Compound; Symmetry; Case; Theory; Remark; Result; experiment
RbAgInF6; C2; -; PET-MAD-S 1.6 (machine-learned potential); -; ΔHf -2.33 eV atom⁻¹; -
scheelite-type CaMoO4; I41/a; -; vdW-DF2; -; ΔHf -2.97 eV atom⁻¹; formation enthalpy = -1546 kJ/mol (298 K, Kubaschewski's thermochemical tables)
Tl2BaSn2Te4; C2/m; -1.5% strain applied along the [010] axis; MACE-MPA-0 (machine-learned potential); -; "total energy per atom referenced to zero strain 0.740 meV per atom; σ (uniaxial, tension positive) -0.423 GPa"; -
Ta2WO8; Cm; (001) biaxial strain, ε = +0.75%; DFT (r2SCAN); -; lowest zone-centre optic mode frequency (negative when imaginary) -228.3 1/cm; -
MoAu2Cu; P4mm; -; MS-PBEl; doubtful: it includes the strain energy of another functional's geometry; ΔHf 0.10 eV atom⁻¹; -
Sr5Al; R32; -; MACE-MPA-0 (machine-learned potential); without LO-TO splitting; highest Γ-point phonon frequency 128 1/cm; -
K2ScH5; P4/mmm; -; DFT (r2SCAN); -; total (electronic + ionic) dielectric constant 10.2; -
Na2AuCoO4; Cm; (100) biaxial strain, ε = +1.5%; AM05+U; -; net magnetization 0.00 μB/atom; -
caesium hexachloroniobate(V); R-3m; -; r2SCAN+D3(BJ); -; ΔHf -1.80 eV atom⁻¹; -
PtRhCuAl; P42/mmc; -; DFT (r2SCAN); -; volume per atom 13.3 Å³/atom; -
MnPd2Sn; Fm-3m; -; DFT-PBEsol; -; ΔHf -0.38 eV atom⁻¹; -
YLu2ScO6; P1; -; DFT (r2SCAN); -; ΔHf -3.88 eV atom⁻¹; -